Compound & Symmetry & Functional & Remark & Cell volume per atom [Å³/atom] & experiment \\
\hline
VSe & Cmcm & SevenNet-l3i5 (machine-learned potential) & doubtful: it relaxed to a cell whose proportions differ from the given one's by over 8% & 17.8 & VSe (P63/mmc): volume 16.59 Å³/atom (diffraction) \\